ZnCd3Ga2N2O4 (P1) by SevenNet-l3i5 (machine-learned potential) => E_form -0.91 eV/atom
cobalt sulfide (Co2S25) (P1), middle dopant–dopant configuration by r²SCAN+rVV10 (remark: doubtful: it includes the strain energy of another functional's geometry) => defect–defect interaction energy (negative if attractive) -1.623 eV
CdPd8Te6 (Cm), close pair by HSE06 (remark: doubtful: it includes the strain energy of another functional's geometry) => defect–defect interaction energy (negative if attractive) 0.282 eV
W2Rh3Co3 intermetallic (P-6m2) by PBEsol => density of electronic states g(E) within roughly 0.4 eV on either side of the Fermi level 0.750 states/eV per atom, spin polarization near the Fermi level -4.19 %, maximum site-projected spin moment 0.550 μ_B
barium strontium tantalum oxide (Ba3SrTa2O9) (P-3m1), Al_Ta center, substituted fraction x = 1/4 by HSE06 => computed widest gap in the density of states around E_F 2.585 eV, computed HOMO-LUMO energy gap ΔE_HL 1.633 eV, net spin magnetic moment per cell 2 μ_B, maximum site-projected spin moment 0.614 μ_B
stishovite (SiO2) (P4_2/mnm), As_Si center, substituted fraction x = 1/8 by PBEsol+D3 (remark: doubtful) => computed widest gap in the density of states around E_F 2.474 eV; vs experiment: undoped SiO2 (P42/mnm): optical gap 8.75 eV (single crystal, 290 K, optical absorption threshold)
HfTiN2O (I4mm), Ga_Ti center, substituted fraction x = 1/5 by r2SCAN => a-axis length 3.881 Å, c 10.42 Å, average distance from the dopant site to its nearest neighbor 1.806 Å, per-atom volume change ΔV/V_0 0.242 %
WMoS2Te2 (Pm), two-dimensional crystal, 1-layer slab by r²SCAN+rVV10 => E_form -0.53 eV/atom
4Hb-TaS2 (P63/mmc), Sb substituting for S (site 1 of 2), 1 in 24 by LDA (remark: doubtful: it includes the strain energy of another functional's geometry) => substitutional energy 2.36 eV
chalcopyrite CuBSe2, Cr_Cu center, substituted fraction x = 1/8 by r2SCAN => a-axis length 5.335 Å, c 9.634 Å, average nearest-neighbor distance at the 4-coordinate dopant site 2.472 Å, per-atom volume change ΔV/V_0 1.321 %
BaPd4B (Pnma), neutral B vacancy, 24-atom cell by r2SCAN => density of electronic states g(E) within roughly 0.4 eV on either side of the Fermi level 0.310 states/eV per atom
TiWMoAl9 intermetallic (Fmm2), neutral V_Al center (next to 8 Al, 2 Mo and 2 W), supercell size: 36 atoms, reference: pure elements by PBEsol => ΔE_f 1.18 eV